Crystal & Space group & System & Theory & Remark & Result & expt. \\
\hline
tetragonal ordered Sr$_{0.5}$Ca$_{0.5}$B$_2$C$_2$ & I422, #97 & - & DFT-PBEsol & - & electron effective mass 0.71 electron masses & - \\
kotulskite (PdTe) & - & - & DFT-HSE06 & - & density of states within about 0.2 eV of the Fermi level 0.412 states/eV per atom; mean Fermi velocity 6.853 10⁵ m/s & - \\
hexagonal YPdAs & P6$_3$mc, #186 & (11$\bar{2}$0) slab, thickness t = 8.6 Å & DFT-HSE06 & doubtful: this k-mesh is coarse for a metal & electron affinity 3.42 eV & - \\
monoclinic Sb$_8$Se$_3$ & C2/m, #12 & bromine-for-selenium substitution (Br$_{Se}$) (3-fold site), substituted fraction x = 1/9 & rVV10 & - & substitution energy -0.28 eV & - \\
orthorhombic NiCuAl & Cmcm, #63 & - & DFT-r2SCAN & - & lattice constant a 3.067 Å; lattice constant b 11.84 Å; lattice constant c 3.860 Å; density 7.074 g/cm³; mean distance to the nearest neighbour 2.467 Å; shortest distance between two atoms 2.466 Å & - \\
tetragonal Nb$_2$PtSi$_2$ & P4/mbm, #127 & - & DFT-r2SCAN & - & density of states within about 0.4 eV of the Fermi level 0.526 states/eV per atom & - \\
W3VSe8 & P-6m2 & - & DFT (LDA) & - & density of states within about 0.4 eV of the Fermi level 0.203 states/eV per atom; spin polarisation near the Fermi level -8.41 %; largest spin moment on one atom 0.791 μB & - \\
orthorhombic Zr$_2$TiGeO$_8$ & C222, #21 & hafnium-for-titanium substitution (Hf$_{Ti}$), substituted fraction x = 1/4 & DFT-HSE06 & - & calculated widest gap near the Fermi level 4.558 eV; calculated gap between filled and empty levels 4.558 eV & - \\
tetragonal ZrScCo$_4$Al$_2$ & P4/mmm, #123 & - & DFT-r2SCAN & - & density 6.479 g/cm³; mean distance to the nearest neighbour 2.554 Å; lattice constant a 6.014 Å; lattice constant c 6.036 Å; mean distance from Zr to its 8 nearest neighbours 2.678 Å; mean distance from Sc to its 8 nearest neighbours 2.646 Å & - \\
monoclinic In$_2$AlAs$_3$ & C2, #5 & (100) slab, thickness t = 18.9 Å & HSE12 & - & calculated smallest direct gap 1.705 eV & - \\
monoclinic Pd$_5$Se & C2/m, #12 & (010) slab, thickness t = 8.7 Å & DFT-HSE06 & doubtful: it includes the strain energy of another functional's geometry & surface energy 0.98 J/m² & - \\
NbMo8 & I4/mmm & (110) surface, 20.0 Å film & r2SCAN+D3(BJ) & - & calculated band gap 0.00 eV & - \\
SiSbTe3 & R-3 & sheet, 4 layers & r2SCAN+D3(BJ) & - & mean distance to the nearest neighbour 2.592 Å; height between the outermost atoms 25.32 Å; mean spacing of the layers 7.138 Å & - \\
rhombohedral Mg$_4$YCu$_2$ & R$\bar{3}$m, #166 & - & SevenNet-0 (machine-learned potential) & doubtful: it relaxed to a cell whose proportions differ from the given one's by over 8% & shear modulus (Hill average) 16.62 GPa; Young's modulus (Hill average) 45.38 GPa; elastic constant C11 84.10 GPa; elastic constant C12 47.07 GPa; elastic constant C13 41.04 GPa; elastic constant C33 80.10 GPa & - \\
Y$_3$AlSe$_2$ & - & (001)-oriented slab, film thickness ~13 Å, plane indexed on the ordered lattice, Lu replacing the outermost Y atoms & DFT-HSE06 & - & work function 2.84 eV & - \\
monoclinic Ga$_2$Al$_2$NP$_3$ & Cm, #8 & (010) slab, thickness t = 5.5 Å & WC & doubtful: it includes the strain energy of another functional's geometry & surface energy 0.94 J/m² & - \\
Cd2Hg3S2Se3 & Cm & - & DFT-HSE06 & doubtful: it includes the strain energy of another functional's geometry & energy of mixing from Cd5S2Se3 and Hg5S2Se3 in the Cm structure 2.360 meV/atom & - \\
orthorhombic TaMnNi$_3$Rh$_3$ & Amm2, #38 & - & MACE-MPA-0 (machine-learned potential) & - & bulk modulus 218 GPa & - \\
orthorhombic Mg$_2$In$_5$Bi & Pbam, #55 & (100) slab, thickness t = 16.9 Å & DFT-HSE06 & doubtful: the cells may differ in a second way, such as a distortion that only some of them made, so their differences needn't come from the stated change & work function 3.99 eV & - \\
monoclinic ZrTi$_2$Nb$_6$ & C2/m, #12 & (001) slab, thickness t = 14.0 Å & DFT-HSE06 & - & calculated band gap 0.00 eV & - \\
orthorhombic Ti$_3$SiC & Pnma, #62 & - & N12 & doubtful: it includes the strain energy of another functional's geometry & formation energy -0.93 eV per atom & - \\
orthorhombic PbO$_2$ & Pnnm, #58 & - & DFT (LDA) & - & volume 13.2 Å³ per atom & PbO2 (P42/mnm): volume = 13.88 Å³/atom (diffraction) \\
triclinic NbMo$_3$Se$_6$Te$_2$ & P1, #1 & bismuth-for-tellurium substitution (Bi$_{Te}$) (next to 1 Mo and 2 Nb), substituted fraction x = 1/4 & rVV10 & doubtful: it relaxed to a cell whose proportions differ from the given one's by over 8% & substitution energy 0.81 eV & - \\
chalcopyrite CdSiAs$_2$ & - & nickel-for-silicon substitution (Ni$_{Si}$), substituted fraction x = 1/10 & DFT-HSE06 & doubtful: the run may have ended in a false, metastable or unconverged electronic or spin state & calculated widest gap near the Fermi level 0.744 eV; calculated gap between filled and empty levels 0.000 eV & undoped CdSiAs2 (chalcopyrite, I-42d): band gap = 1.51 eV \\
NaP & P212121 & (001) surface, 10.0 Å film & DFT-HSE06 & - & ionization energy 2.90 eV & - \\
cubic ScRhCuAl & F$\bar{4}$3m, #216 & (110) slab, thickness t = 10.9 Å & HISS & - & density of states within about 0.2 eV of the Fermi level 0.451 states/eV per atom & - \\
orthorhombic Ba$_2$Pt$_3$ & Cmce, #64 & - & DFT-PBEsol & without LO-TO splitting & highest zone-center phonon 184 cm⁻¹ & - \\
trigonal HfPt$_2$S$_3$Se$_3$ & P3m1, #156 & phosphorus-for-sulfur substitution (P$_{S}$) (site 1 of 3), substituted fraction x = 1/12 & DFT (LDA) & doubtful: it includes the strain energy of another functional's geometry & substitution energy 0.59 eV & - \\
trigonal Mg$_3$Cd$_3$Se$_4$Te$_2$ & P3m1, #156 & neutral magnesium on the selenium site (Mg$_{Se}$) (site 2 of 4), 48-atom simulation cell & DFT (LDA) & - & calculated gap between filled and empty levels 0.000 eV & - \\
monoclinic CsI$_4$ & P2$_1$/c, #14 & (001) slab, thickness t = 5.1 Å & PET-MAD-S 1.6 (machine-learned potential) & - & surface energy 0.08 J/m² & - \\
MgNi2In & P63/mmc & (10-10) surface, 11.1 Å film & DFT-PBEsol & - & surface energy 1.84 J/m² & - \\
orthorhombic ordered Hf$_{0.2}$Ti$_{0.8}$N & Immm, #71 & - & DFT-r2SCAN & - & lattice constant a 3.045 Å; lattice constant b 4.308 Å; lattice constant c 15.22 Å; density 7.316 g/cm³; mean distance to the nearest neighbour 2.128 Å; shortest distance between two atoms 2.110 Å & - \\